DFT results

Crystal; Symmetry; System; Theory; Remark; Result; experimental value
rock-salt lithium hydride; -; -; PBE+D3(BJ); -; formation energy per atom -0.49 eV/atom; formation enthalpy = -90.5 kJ/mol (powder, tabulated standard enthalpy of formation)
delafossite RhCuO2; #166; -1.5% biaxial strain in the (0001) plane; DFT-PBEsol; -; "a-axis lattice constant 3.024 angstrom; length of lattice vector c 17.16 angstrom; D_calc 7.273 g/cm3; ⟨dNN⟩ 1.880 angstrom; shortest Rh–neighbor distance in the first coordination shell 2.027 angstrom; longest Rh–neighbour distance in the first coordination sphere 2.027 angstrom"; unstrained RhCuO2 (R-3m): a = 3.082, c = 17.094 Å (powder X-ray diffraction at room temperature)
NiFe5; #187; -; PET-OMat-S (machine-learned potential); without LO-TO splitting; maximum zone-center phonon frequency (no LO-TO splitting) 288 cm^-1; -
ZnHgSiTe4; #82; -; MS2; -; theoretical Eg (direct) 1.303 eV; -
Hg5In3O4; #8; -; DFT (r2SCAN); doubtful: it includes the strain energy of another functional's geometry; formation energy per atom -0.31 eV/atom; -
antifluorite K2ReBr6; Fm-3m; -1.2% biaxial strain in the (001) plane; DFT (r2SCAN); not the ground state; volume 31.3 A^3/atom; unstrained K2ReBr6 (Fm-3m): volume = 31.65 Å³/atom (diffraction)
TiO2; Fd-3m; +3% biaxial strain in the (001) plane, other dimensions held; DFT-PBE; -; theoretical Eg (direct) 2.951 eV; unstrained TiO2 (anatase, I41/amd): smallest direct gap = 3.5 eV
Ga2Ca5As6; #55; -; DFT (r2SCAN); -; "a-axis lattice constant 11.39 angstrom; b lattice parameter 13.18 angstrom; length of lattice vector c 4.153 angstrom; D_calc 4.206 g/cm3; ⟨dNN⟩ 2.687 angstrom; shortest Ga–neighbor distance in the first coordination shell 2.473 angstrom"; a = 11.357, b = 13.224, c = 4.138 Å (diffraction, on the paper's own axes), density = 4.11 g/cm³ (orthorhombic, directly measured)
ordered GaTe0.5Se0.5; #164; -1% biaxial strain in the (0001) plane; PBE+D3(BJ); -; volume 26.8 A^3/atom; -
zinc-blende indium phosphide; #216; -; HSEsol; -; theoretical Eg (direct) 1.288 eV; band gap = 1.34 eV (298 K)
MoVSe2Te2; #156; -; rev-vdW-DF2; -; "near-Fermi-level density of states (DOS, window half-width ≈ 0.2 eV) 0.298 states/eV per atom; spin polarization P close to the Fermi level -36.00 %; largest single-site spin moment (m_max) 0.774 Bohr magnetons"; -
Hf2InLiO6; #146; -1% uniaxial strain along [0001]; PBE0@PBE; -; theoretical band gap Eg 6.53 eV; -
Bi2ZnCa2; #72; -; PBE+D3(BJ); -; formation energy per atom -0.64 eV/atom; -
ordered Hf0.25Ti0.75C; #12; -; DFT (LDA); -; theoretical band gap Eg 0.00 eV; -
Ca3AsSb; Pmm2; +2% biaxial strain in the (001) plane; DFT-PBE; -; volume 37.7 A^3/atom; -
lanthanum dititanate (La2Ti2O7); #36; +2% biaxial strain in the (001) plane; PET-MAD-S 1.6 (machine-learned potential); -; volume 12.9 A^3/atom; unstrained La2Ti2O7 (P21): volume = 12.65 Å³/atom (diffraction)
WS3; P6/mmm; -; PET-OMAD-S (machine-learned potential); -; incompressibility 76 GPa; -
rock-salt zirconium nitride; -; +2.4% biaxial strain in the (001) plane; PET-OMAD-S (machine-learned potential); -; minimum optical phonon frequency ω_min at the Γ point (imaginary modes negative) 436.0 cm^-1; -
PbLiKN2; #115; -; DFT-PBE; -; minimum optical phonon frequency ω_min at the Γ point (imaginary modes negative) 69.40 cm^-1; -
AlSc3Y2N6; #12; -; DFT (r2SCAN); -; theoretical band gap Eg 0.60 eV; -
ordered Sn0.3Ge0.7; #160; +2.25% biaxial strain in the (0001) plane; DFT-PBE; -; "near-Fermi-level density of states (DOS, window half-width ≈ 0.2 eV) 0.128 states/eV per atom; strain-induced change in total energy 8.466 meV atom⁻¹; average in-plane stress (tensile positive) 2.166 GPa"; -
1T-platinum ditelluride; -; -; optB88-vdW; -; incompressibility 47 GPa; -
Zn4RbAs3; #123; +1.6% uniaxial strain along [110]; DFT-PBEsol; -; theoretical band gap Eg 0.00 eV; unstrained Zn4RbAs3 (P4/mmm): band gap = 0.58 eV (polycrystal, Arrhenius fit of intrinsic resistivity above 595 K)
Ni2PtCo2; #160; -1.2% biaxial strain in the (0001) plane; DFT-PBEsol; doubtful; strain-induced change in total energy 5.766 meV atom⁻¹; -